## Cd2P3Cl [C2/c]
SevenNet-l3i5+D3(BJ) (machine-learned potential) results
volume: 21.8 Å^3/atom
measured: Cd2P3Cl (Cc): volume = 22.13 Å³/atom (diffraction)

## monoclinic Al₂ScInO₆ [#14]
MACE-MPA-0 (machine-learned potential) results
volume: 11.2 Å^3/atom

## zinc-blende InP [F-43m]
r2SCAN results
volume: 25.8 Å^3/atom
measured: volume = 25.27 Å³/atom (diffraction)

## triclinic ZnMgSn₆O₈ [#1]
MACE-MPA-0 (machine-learned potential) results
volume: 19.1 Å^3/atom

## rhombohedral Al₄P₃Sb [#160]
PBEsol results
volume: 22.5 Å^3/atom

## HfZr3Se2S6 [C2]
GFN1-xTB (tight binding) results
volume: 24.5 Å^3/atom

## Hf3P2SeS2 [Amm2]
PBE results
volume: 20.0 Å^3/atom

## trigonal CdPbSSe [#156]
r2SCAN results
volume: 25.0 Å^3/atom

## cubic AgRbCsSbCl₆ [#216]
r2SCAN results
volume: 30.2 Å^3/atom

## hexagonal PdBaLiH₃ [#194]
MACE-MPA-0 (machine-learned potential) results
volume: 14.8 Å^3/atom

## monoclinic NbTa₃O₁₀ [#6]
MACE-MPA-0 (machine-learned potential) results
volume: 17.5 Å^3/atom

## monoclinic SrSO₃ [#11]
vdW-DF2 results
volume: 15.3 Å^3/atom

## orthorhombic NbTa₃In₂Li₂N₈ [#21]
PBE results
volume: 10.9 Å^3/atom

## tetragonal GaAlHf₄ [#97]
SevenNet-l3i5 (machine-learned potential) results
volume: 20.0 Å^3/atom

## orthorhombic TiZrO₄ [#31]
SevenNet-l3i5 (machine-learned potential) results
volume: 19.5 Å^3/atom

## trigonal Ge₂SiC [#156]
PBE results
volume: 17.0 Å^3/atom

## tetragonal Ga₆Na₃K [#107]
r2SCAN results
volume: 24.2 Å^3/atom

## monoclinic LiGeSiN₃ [#8]
PET-OMAD-S (machine-learned potential) results
volume: 10.4 Å^3/atom

## 3C-GaP
PBE results
volume: 20.8 Å^3/atom
measured: volume = 20.24 Å³/atom (diffraction)

## monoclinic NaSbTe₂ [#12]
PBEsol results
volume: 30.9 Å^3/atom

## tetragonal Cu₂SrSb₂ [#129]
MACE-MPA-0 (machine-learned potential) results
volume: 23.0 Å^3/atom

## InSn4 [Ccce]
LDA results
volume: 26.9 Å^3/atom

## monoclinic NbTaY₂O₈ [#3]
PBE results
volume: 12.5 Å^3/atom

## 4H-Ag [P63/mmc]
LDA results
volume: 16.3 Å^3/atom
measured: volume = 18.04 Å³/atom (diffraction)